Calculated properties

At the GGA-PBEsol level, TiNiSi in C2/m, No. 12 shows a heat of formation of -0.77 eV per atom.
At the r²SCAN+D3(BJ) level, silyl bromide in Cmc21, No. 36 (P = 2 GPa) (remark: without LO-TO splitting) shows an ω_max(Γ) of 2334 cm-1.
At the r²SCAN+D3(BJ) level, HfSe2BrCl in P1 shows a m_h* (harmonic average over directions) of 1.836 m_e, a highest zone-center phonon frequency of the computed cell of 319.7 cm-1 and an enthalpy of mixing ΔH_mix from the P-1 end members HfSe2Cl2 and HfSe2Br2 of 4.282 meV atom⁻¹.
According to HSE, VTaGe4 in C2/m, No. 12 has a computed energy band gap of 0.00 eV.
According to r²SCAN, YPdP in P63/mmc (+3% biaxial strain in the (0001) plane, other dimensions held) (remark: doubtful: the average over energy may be far from the value at the Fermi level itself, and can even change the other way) has a D(E) averaged from about 0.2 eV below to about 0.2 eV above E_F of 0.308 states/eV per atom.
At the HSE level, BaCuSn in P63/mmc, No. 194 shows a D(E) averaged from about 0.2 eV below to about 0.2 eV above E_F of 0.538 states/eV per atom.
Experimentally, TlGaTe2 (I4/mcm) has a band gap of 0.84 eV (thermal gap from electrical transport). At the HSE level, thallium gallium telluride in P3m1, No. 156 shows a computed energy band gap of 0.33 eV.
According to GGA-PBEsol, CeLiGe in P63/mmc, No. 194 (remark: doubtful) has a D(E) averaged from about 0.2 eV below to about 0.2 eV above E_F of 2.320 states/eV per atom.
When TaPbSe2 (P-6m2) is measured, a = 3.447, c = 9.353 Å (295 K, powder X-ray diffraction). According to r²SCAN, TaPbSe2 in P-6m2 has an a-axis length of 3.472 angstrom, a lattice constant c of 9.446 angstrom, a mass per unit volume of 9.196 g/cm3, a ⟨d_NN⟩ of 2.715 angstrom and a mean interatomic distance between lead and its 2 nearest neighbouring atoms of 3.076 angstrom.
At the HSE level, Cu3N in Pm-3m (+2.25% biaxial strain in the (001) plane, other dimensions held) shows a ⟨d_NN⟩ of 1.931 angstrom, a shortest N–neighbor distance in the first coordination shell of 1.909 angstrom and a maximum first-shell bond length around nitrogen of 1.952 angstrom.
At the GGA-PBEsol level, AuTaF6 in P42/mcm, No. 132 shows a V/N of 15.1 Å3/atom.
At the HSE level, KZrAsO5 in C2/c, No. 15 shows a heat of formation of -2.35 eV per atom.